Calculated properties

Crystal  Space group  Theory  Elastic shear modulus [GPa]  Young modulus [GPa]  observed
YAuIn2  Cmcm, #63  r2SCAN  33  88  -
Cs6Ni5F16  Cmce  r2SCAN  16  41  -
ZrGeSb  P4/nmm  r2SCAN+rVV10  82  197  -
Mn(BF4)F  C2/c, #15  r2SCAN+U  14  35  -
BaCa2UN4  Fmm2, #42  r2SCAN  32  86  -
TiTaAl6  P4/mmm, #123  r2SCAN  109  254  -
K2GeAs2  Ibam, #72  r2SCAN+rVV10  11  28  -
Ga8O5(BO4)(BO3)3  Cm  r2SCAN  70  182  -
chalcopyrite LiGaTe2  -  r2SCAN  15  37  -
Pt7Cu  Fm-3m  r2SCAN  79  215  -
Y3U2O10  C2/m, #12  r2SCAN  77  205  -
LuNiO3 perovskite  P21/c, #14  r2SCAN+U  92  239  -
PtSiSb  Pbca, #61  r2SCAN  86  212  -
Mg6MnS8  Fm-3m, #225  r2SCAN  48  117  -
hexagonal MnNiGe  P63/mmc  r2SCAN  67  172  -
InGeS3  R-3, #148  r2SCAN+rVV10  21  53  -
K2ZrO3  Pnma, #62  r2SCAN  25  64  -
Y4Co3Cu  Pmm2, #25  r2SCAN  25  67  -
BaIrGe3  I4mm, #107  r2SCAN  48  122  -
Ba2PdSi3  Fmmm, #69  r2SCAN  35  88  -
Y2Mn5Co12  R3m, #160  r2SCAN  48  128  -
Fe2AlB2  Cmmm, #65  r2SCAN  157  383  shear modulus = 107.7 GPa (298 K, mechanical resonance), Young's modulus = 264.5 GPa (298 K, mechanical resonance)
Sc4Se3S  Cmmm  r2SCAN  47  120  -
Sc3SiSe2  P-3m1, #164  r2SCAN+rVV10  54  132  -